First-principles data

Calculations on Zr$_{Y}$ in CrB-type YSi [Cmcm, no. 63] (1 in 16) with r²SCAN+SOC (remark: doubtful: it includes the strain energy of another functional's geometry) yield a substitution energy E$_{sub}$ of 0.26 eV.
Calculations on tetragonal YScZr$_6$Cu$_4$ [I4mm, no. 107] with BEEF-vdW yield a calculated VBM–CBM gap of 0.00 eV.
Calculations on a (11$\bar{2}$0)-oriented trigonal MgCdZn$_2$Te$_4$ surface [P3m1, no. 156] (4.4 Å film) with HSE06 yield an IP of 6.25 eV.
Experiment gives WN2 (R-3m) a volume of 13.18 Å³/atom (diffraction). Calculations on hexagonal WN$_2$ [P6$_4$22, no. 181] with r2SCAN yield an average volume per atom of 20.7 Å³/atom.